Formula	Symmetry	Case	experiment	Method	Volume [Å³/atom]
AlB2-type zirconium diboride	-	-	volume 10.18 Å³/atom (diffraction)	r2SCAN	10.3
hexagonal CrNiP	P-62m, #189	-	-	HSE06	12.1
orpiment (As2S3)	P21/c	-	volume 23.14 Å³/atom (diffraction)	r2SCAN+D3(BJ)	23.6
orthorhombic B4Ta2V	Immm, #71	-	-	r2SCAN	9.8
cubic Ga3Mg	Pm-3m, #221	-	-	PET-OMAD-S (machine-learned potential)	17.7
monoclinic lithium platinate	C2/m, #12	-	-	PET-OMAD-S (machine-learned potential)	9.2
cubic BIn3N4	P-43m, #215	-	-	mBEEF	12.5
GaAlPSb	Pmm2	-	-	BLYP	26.8
CdZn4Se2Te3	R3m	+2% uniaxial strain along [1-100]	-	PET-OMat-S (machine-learned potential)	28.7
zincblende gallium phosphide	-	-	volume 20.24 Å³/atom (diffraction)	r2SCAN+D3(BJ)-ATM	20.0
trigonal GaGeO3	P-31m, #162	uniaxially strained by -1.2% along [11-20]	-	PBEsol	12.5
triclinic InSScSe3Zn	P1, #1	-	-	SevenNet-l3i5 (machine-learned potential)	28.1
ScInAl2N4	R-3m	at 5 GPa	-	SCAN	9.9
orthorhombic Cs2F5Sb	Cmcm, #63	-	-	PET-MAD-S 1.6 (machine-learned potential)	21.2
rhombohedral Bi2Sc3	R-3m, #166	-	-	r2SCAN+rVV10	26.7
hexagonal CHf3N4Ti2	P-6m2, #187	-	-	MS-PBEl	11.3
orthorhombic Ag2CdSe2SiTe2	Fmm2, #42	-	-	PBEsol	27.7
hexagonal close-packed aluminum	-	-	Al (Fm-3m): volume 16.41 Å³/atom (diffraction)	WC	16.3
bixbyite gallium oxide	-	-	Ga2O3 (C2/m): volume 10.44 Å³/atom (273 K, diffraction)	r2SCAN	9.9
SrZrO3	R-3	-	SrZrO3 (Pnma): volume 13.79 Å³/atom (diffraction)	r2SCAN+D3(BJ)	14.8
monoclinic GaN4Sc2Y	C2/m, #12	-	-	r2SCAN+SOC	11.8
rhombohedral Al3AuZr2	R-3m, #166	-	-	PET-OMat-S (machine-learned potential)	17.8
cubic NbOsP	F-43m, #216	-	-	HSE06	16.6
33R-SiC	R3m	-0.5% biaxial strain in the (11-20) plane	unstrained SiC (P3m1): volume 10.33 Å³/atom (diffraction)	PBEsol	10.3